Calculated properties

compound	symmetry	system	functional	result	measured
MgPb3Se4	P-43m	-	HSE06	calculated lowest direct bandgap 1.559 eV; hole effective mass (harmonic mean over directions) 0.507 m0	-
Sr4Li3AgTe4F4	I-42m	-	TASK	electron effective mass 0.42 m0	-
C4H4As8	P21/c	external pressure of 6 GPa	r2SCAN+D3(BJ)-ATM	volume per atom 14 Å3/atom	-
Hf2ZrSn2Se10	P-3m1	-	rev-vdW-DF2	volume per atom 26 Å3/atom	-
CoFe	Cmme	-	LDA	DOS near EF (about ±0.2 eV) 1.190 states/eV per atom; average vF 2.614 10⁵ m/s; near-EF spin polarization -59.82 %; highest spin magnetic moment among all atomic sites 2.415 μ_B	CoFe (CuZn type, Pm-3m): ordered moment 3 μB (for Fe, ordered state)
Sr2TaNO3	Immm	under biaxial strain of -1.5% in the (001) plane	PBEsol	volume per atom 14 Å3/atom	-
AuAgPd6In4	P3m1	-	r²SCAN	extinction coefficient k at 589 nm 3.172; extinction coefficient k at 193 nm 1.645	-
Ag3CuS2	I41/a	under biaxial strain of +1.6% in the (001) plane	PBEsol	volume per atom 18 Å3/atom	unstrained Ag3CuS2 (I41/amd): volume 18.41 Å³/atom (diffraction)
In5GaTe8	I-4	-	MACE-MPA-0 (machine-learned potential)	bulk elastic modulus 30 GPa	-
Cr2TaMoC4	Pmm2	uniaxially strained by +1.5% along [010]	MACE-MPA-0 (machine-learned potential)	volume per atom 10 Å3/atom	-
Nb3Ru4In	R-3m	-	r²SCAN	a-axis lattice constant 4.472 Å; length of lattice vector c 22.00 Å; density ρ 10.43 g/cm3; ⟨dNN⟩ 2.694 Å; shortest Nb–X distance (X in the first shell) 2.665 Å; longest Nb–neighbour distance in the first coordination sphere 3.179 Å	-
Zn5HgS6	P1	-	PBEsol+D3(BJ)	hole effective mass (harmonic mean over directions) 0.504 m0	-